Simulation summary

In the lab, TiSe2 (P-3c1) shows a band gap of 0.15 eV (film, 1 layer, 10 K, ARPES). We ran HSE06 hybrid DFT on 1T-titanium diselenide and found that its theoretical smallest direct band-gap energy E<sub>g</sub>,dir is 0.57 eV. We ran PBE0 on dreyerite (bismuth vanadate) and found that its elastic modulus C<sub>33</sub> is 298 GPa, its elastic modulus C<sub>44</sub> is 39.4 GPa and its elastic modulus C<sub>66</sub> is 11.3 GPa. Experimentally, HoIr (Pm-3m) has a volume of 19.36 Å³/atom (diffraction). We ran BLYP on HoIr (Pm-3m) and found that its volume is 21 Å^3/atom. As measured, MgTi2O5 (Cmcm) has a formation enthalpy of -2509 kJ/mol (298 K, NIST-JANAF thermochemical tables). When karrooite (MgTi2O5) (Cmcm) is calculated with GGA-PBEsol, the ΔE<sub>f</sub> is -3.1 eV atom⁻¹. When ZnEu<sub>2</sub>BaO<sub>5</sub> (Pnma, No. 62) is calculated with PBE0, the theoretical smallest direct band-gap energy E<sub>g</sub>,dir is 3.93 eV. We ran HSE06 hybrid DFT on A15 niobium-tin (Pm-3n, No. 223) and found that its net magnetization is 0.2 μ_B/atom. As measured, FeS2 (Pa-3) has a formation enthalpy of -178.2 kJ/mol, or -0.6156 eV/atom (pyrite, 298 K). When cubic iron disulfide is calculated with vdW-DF-cx, the ΔE<sub>f</sub> is -0.7 eV atom⁻¹. In experiments on Li2B4O7 (I41cd), the C11 is 126.7 GPa (single crystal), the C12 is 1.5 GPa (tetragonal) and the C13 is 30 GPa (single crystal). When lithium tetraborate (Li<sub>2</sub>B<sub>4</sub>O<sub>7</sub>) (I4<sub>1</sub>cd, No. 110) is calculated with HSE06+D3, the polycrystalline shear modulus G is 47.7 GPa, the effective isotropic Young modulus Y is 105 GPa, the Poisson's ratio of a randomly oriented polycrystal is 0.0980, the elastic modulus C<sub>11</sub> is 140 GPa, the elastic modulus C<sub>12</sub> is -4.6 GPa and the elastic modulus C<sub>13</sub> is 26.0 GPa. We ran B3LYP on Li2Mo2O5(SeO3)2 (Pmn21) and found that its lattice constant a is 8.389 Å, its cell length b is 16.946 Å and its unit cell dimension c is 19.573 Å. In the lab, Bi2Te3 (R-3m) shows a refractive index of 9.2. When rhombohedral Bi2Te3 (R-3m) is calculated with RPBE (remark: it relaxed far from the starting structure; of the electrons alone, at long wavelengths), the refr. index is 3.82 and the double refraction is 2.39. In the lab, GaAs (F-43m) shows a Debye temperature of 360 K (zinc blende, calorimetric). When ZB gallium arsenide is calculated with B3LYP, the Debye temperature θ<sub>D</sub> is 344 K. We ran B3LYP on CTGS (CTGS) and found that its ΔE<sub>f</sub> is -2.9 eV atom⁻¹. In experiments on AuCu3 (Pm-3m), the Debye temperature is 285 K (ordered L1_2, calorimetric). When auricupride (AuCu<sub>3</sub>) is calculated with PBE+D3, the sound velocity, longitudinal is 4.41 km/s, the transverse sound velocity is 2.14 km/s and the Debye temperature θ<sub>D</sub> is 302 K. We ran rVV10 on K<sub>3</sub>B<sub>6</sub>O<sub>10</sub>Br (R3m, No. 160) and found that its ΔE<sub>f</sub> is -2.5 eV atom⁻¹. In experiments on AgYbGe (P-62m), a = 7.05, c = 4.14 Å (ZrNiAl type, 298 K). We ran DFT-LDA on AgYbGe (P-62m, No. 189) and found that its lattice constant a is 6.903 Å and its unit cell dimension c is 4.169 Å. Measurements on AlH3 (R-3c) find an optical gap of 3.72 eV (powder, UV-vis diffuse reflectance absorption edge). When aluminum hydride (AlH<sub>3</sub>) (R-3c, No. 167) is calculated with HSE06+D3, the theoretical electronic band gap is 3.9 eV.